Computed values

Crystal & Space group & System & Theory & Remark & Result & measured \\
\hline
CuInSi$_2$O$_6$ & R3 & under biaxial strain of +1% in the (0001) plane & HLE17 & - & computed smallest valence-to-conduction band gap at the same k-point 1.077 eV & - \\
Cd$_3$HgS$_2$Se$_2$ & R3m & under biaxial strain of +1.6% in the (11$\bar{2}$0) plane & HSE & - & computed smallest valence-to-conduction band gap at the same k-point 1.050 eV; energy relative to the unstrained structure 3.415 meV per atom; avg. in-plane stress (+ = tension) 1.375 GPa & - \\
carbonyl sulphide & R3m & under 1 GPa & rVV10 & - & computed smallest valence-to-conduction band gap at the same k-point 4.427 eV & - \\
LuTaO4 & Cmc21 & +3% uniaxial strain along [001], other dimensions held & HSE & - & computed smallest valence-to-conduction band gap at the same k-point 5.357 eV & - \\
Sr2In2Se5 & Ima2 & - & r²SCANh & - & computed smallest valence-to-conduction band gap at the same k-point 0.972 eV & - \\
In2Ga3P5 & Imm2 & -0.8% biaxial strain in the (100) plane & DD-RSH-CAM & - & computed smallest valence-to-conduction band gap at the same k-point 2.069 eV & Ga0.6In0.4P (alloy, F-43m): band gap = 1.85 eV (approximate; 30-35 nm film made by In ion implantation of GaP(111) and annealing) \\
Sr5N2Se2 & C2/m & -1.5% biaxial strain in the (001) plane & HSE & - & computed smallest valence-to-conduction band gap at the same k-point 1.719 eV; hole conductivity effective mass (directional harmonic mean) 1.703 m_0; energy relative to the unstrained structure 3.952 meV per atom; avg. in-plane stress (+ = tension) -1.581 GPa & - \\
CH$_8$AsN$_3$O$_4$ & P2$_1$/c & - & DSH & - & computed smallest valence-to-conduction band gap at the same k-point 8.277 eV & - \\
MgSnF6 & Fm-3m & on the lattice of MgTiF6 & HSE & - & computed smallest valence-to-conduction band gap at the same k-point 8.008 eV & - \\
Na2ZnSnSe4 & I-42m & at 4 GPa & evGW0@r²SCAN & - & computed smallest valence-to-conduction band gap at the same k-point 3.208 eV & - \\
SrCF & C2/m & ε$_{biax}$ = -4.5% in the (001) plane, all other strains zero & GGA-PBEsol & - & computed smallest valence-to-conduction band gap at the same k-point 3.433 eV & - \\
HfMo$_2$Se$_2$Te$_4$ & P3m1 & - & HISS & doubtful: the gap is so narrow that the bands may be crossed or inverted & computed smallest valence-to-conduction band gap at the same k-point 0.932 eV & - \\
stannic sulfide & R$\bar{3}$m & - & TM & - & computed smallest valence-to-conduction band gap at the same k-point 1.430 eV & SnS2 (P-3m1): smallest direct gap = 2.88 eV (optical measurement) \\
KInS2 & Pna21 & -1% biaxial strain in the (100) plane & HSE & - & computed smallest valence-to-conduction band gap at the same k-point 3.215 eV & - \\
perovskite-type cadmium metagermanate & - & - & DSH & - & computed smallest valence-to-conduction band gap at the same k-point 3.620 eV & - \\
Mg3 N4 Pb1 Sr1 & Cm, #8 & -3% uniaxial deformation along [001] & GGA-PBEsol & - & computed smallest valence-to-conduction band gap at the same k-point 0.368 eV & - \\
Ba4AsTe2I & I4/mmm & - & LDA & - & computed smallest valence-to-conduction band gap at the same k-point 0.792 eV & - \\
Na$_2$ScSbSe$_2$S$_2$ & P2/m & - & HSE & - & computed smallest valence-to-conduction band gap at the same k-point 2.081 eV; hole conductivity effective mass (directional harmonic mean) 0.362 m_0 & - \\
sodium metaniobate & P4mm & shear strain of +1.8% between the [001] and [110] directions & RS-DDH & - & computed smallest valence-to-conduction band gap at the same k-point 4.609 eV & unstrained NaNbO3 (Pbcm): smallest direct gap = 4.45 eV (295 K, spectroscopic ellipsometry) \\
C$_{34}$H$_{20}$F$_4$O$_2$ & P$\bar{1}$ & under 4.5 GPa & HSE06+D3(BJ) & - & computed smallest valence-to-conduction band gap at the same k-point 1.535 eV & - \\
3R-MoS2 & R3m & +2.25% shear strain between [11-20] and [0001] & HSE06+D3 & - & computed smallest valence-to-conduction band gap at the same k-point 2.280 eV; hole conductivity effective mass (directional harmonic mean) 0.714 m_0; energy relative to the unstrained structure 0.005 meV per atom; shear stress 0.293 GPa & unstrained MoS2 (2H, P63/mmc): hole mass = 0.8 m_e (in the basal plane, 20 K, ARPES) \\
BaS & P63/mmc & +2.25% shear strain between [0001] and [11-20] & GGA-PBEsol & - & computed smallest valence-to-conduction band gap at the same k-point 2.058 eV & unstrained BaS (NaCl structure, Fm-3m): smallest direct gap = 3.94 eV (2 K, at X) \\
Ti2Pd2InSb & Ama2 & at 2.5 GPa & HSE & - & computed smallest valence-to-conduction band gap at the same k-point 0.758 eV & - \\
SrB$_2$S$_4$ & Cccm & - & DD-RSH-CAM & - & computed smallest valence-to-conduction band gap at the same k-point 4.094 eV & - \\